Simulation summary

Within HSE06, Hf6HgPb2 (P-62m) is found to have a volume of 22.6 Å3/atom. Within PBEsol, CrTa5 (Cmmm) is found to have a volume of 16.6 Å3/atom. Within PET-OMat-S (machine-learned potential), PSb3Sc5Se (Cm) is found to have a volume of 23.2 Å3/atom. GeSSnTe (Pm) was studied in LDA, where its volume equals 24.8 Å3/atom. Within MACE-MPA-0 (machine-learned potential), SrCaCo4Ga2B2 (C2) is found to have a volume of 15.3 Å3/atom. BeS3Te2Zn4 (R3m) was studied in r2SCAN, where its volume equals 22.0 Å3/atom. Ca2Ir3Rh (R-3m) was studied in PET-MAD-S 1.6 (machine-learned potential), where its volume equals 17.7 Å3/atom. Al3As5BGa (R3m) was studied in PET-OMAD-S+D3(BJ) (machine-learned potential), where its volume equals 20.4 Å3/atom. Within MACE-MPA-0 (machine-learned potential), Sr3Bi2 (R-3c) is found to have a volume of 46.4 Å3/atom. Within PET-OMat-S (machine-learned potential), Co4Ge4Sn2Y (I-42m) is found to have a volume of 16.7 Å3/atom. S8SiZr3 (P-3m1) was studied in r²SCAN+D3(BJ), where its volume equals 21.7 Å3/atom. ilmenite-type cobalt titanium trioxide was studied in rigid-ion Morse (force field), where its volume equals 10.6 Å3/atom. As measured, it has a volume of 10.27 Å³/atom (diffraction).